Simulation summary

tetragonal CsAuCl3 perovskite in I4/mmm, #139; r2SCAN+rVV10 with independent particles and HSE06's gap; electronic permittivity by independent particles 8.54; spread of the onset of absorption between polarisations 0.82 eV
Suzuki phase Na6CdCl8; r²SCAN (remark: without LO-TO splitting); top optical phonon 222 cm-1
BaHgPb in P63/mmc, #194; r²SCAN; density 8.47 g/cm³; energy above competing phases 10 meV/atom; cohesive energy 2.41 eV/atom; states at Fermi level 0.07 per eV per atom
Ba3Ga3Si2AsO14 in P321; PBEsol; density 5.22 g/cm³
Ta2Pt3S8 in Pbam, #55; an independent-particle absorption spectrum (r2SCAN, shifted to HSE06's gap) (remark: by direct transitions alone, 0.22 eV above the indirect gap); photon energy at which absorption reaches 1 per μm 1.48 eV
Li2CaTa2O7 in I4/mmm, #139; r²SCAN; energy of formation -3.02 eV/atom
(HF)(NF3) in Cmc21; BSE on r2SCAN; linear dichroism of the N K edge 15.919 Mb; depth of the N K edge's first peak under the conduction band by the Bethe-Salpeter equation 9.2 eV
Co2NiBe2B in Cmcm, #63; r²SCAN; density 7.04 g/cm³; states at Fermi level 0.26 per eV per atom
Ba2BiI in R-3m, #166; r2SCAN+rVV10; volume 46.2 Å³/atom
Na5H5B6O14 in P-1, #2; HSE06; net moment 0.00 μB/atom
NaTi2Ni3Sb3 in Imm2, #44; r²SCAN; energy of formation -0.58 eV/atom
Li2SiF6 (lithium hexafluorosilicate) in Immm, #71; HSE06; theoretical band gap 9.84 eV
CsCaLu(CN2)F4 in Pnma, #62; r²SCAN; net moment 0.00 μB/atom
Bi6WO12 in R-3, #148; r²SCAN; density 9.19 g/cm³; energy above competing phases 12 meV/atom; cohesive energy 4.47 eV/atom
RbSbSiO5 in Pna21, #33; HSE06; theoretical least direct gap 4.94 eV
LiMnP in P4/nmm, #129; HSE06; theoretical least direct gap 2.04 eV
Rh2S3 (rhodium(III) sulfide) in R-3, #148, temperature: 300; Boltzmann equation in PET-MAD, on a structure that the potential relaxed and DFT didn't; share of the lattice thermal conductivity that is tunnelling between modes at 300 K by the Boltzmann equation in a learned potential 3 %; share of the heat-carrying phonons' scattering that is by four-phonon collisions at 300 K by the Boltzmann equation in a learned potential 5 %; free path beyond which half of the heat is carried at 300 K by the Boltzmann equation in a learned potential 32.7 nm
Ta2N3 in P-4m2, #115; r²SCAN; phonon-limited resistivity at 300 K 63.0 μΩ cm
Nb2Ni3S8 in Pbam, #55; r²SCAN; volume 18.9 Å³/atom
RbInSb2Te4 in R-3m, #166; r2SCAN+rVV10; volume 34.3 Å³/atom
FeSbF6 in R-3, #148; r2SCAN+U; net moment 0.00 μB/atom
paraelectric PbBi2Ta2O9; DD-r2SCANH with spin-orbit coupling; excess of the least direct gap over the band gap by DD-r2SCANH 1.08 eV
Na2Sr2PbO5 in C2, #5; r²SCAN; mean linear thermal expansion at 300 K in the full quasi-harmonic approximation by r2SCAN 10.8 10⁻⁶/K; share of the other modes' expansion at 300 K that stiffening modes cancel, by r2SCAN 5 %; mismatch with 17 × 10⁻⁶/K of the mean linear thermal expansion at 300 K by r2SCAN 6.0 10⁻⁶/K
Li4Mg4Si3 in Immm, #71; r²SCAN; density 1.79 g/cm³; cohesive energy 2.71 eV/atom
CsBiF6 in R-3; r²SCAN; volume 18.8 Å³/atom; vs experiment: volume 18.78 Å³/atom (diffraction)
YbRuH3 in Pm-3m; r²SCAN; density 9.75 g/cm³; cohesive energy 3.58 eV/atom; states at Fermi level 0.887 per eV per atom
ScAlO3 in R3c; PBEsol; theoretical band gap 4.75 eV
antifluorite lithium oxide; DD-r2SCANH; theoretical band gap 8.83 eV; vs experiment: band gap 8.0 eV (single crystal)
LuBi2O4Cl in P4/mmm, #123; HSE06; volume 16.4 Å³/atom; vs experiment: volume 16.18 Å³/atom (diffraction)
Cs2VO3F in Cm; r2SCAN+rVV10; energy of formation -2.62 eV/atom
TiSnS2 in R-3m; PBEsol; resistivity at 300 K of a square wire 8 nm wide 38.3 μΩ cm
WS4 in Pmmm, #47; r2SCAN+rVV10; energy of formation -0.01 eV/atom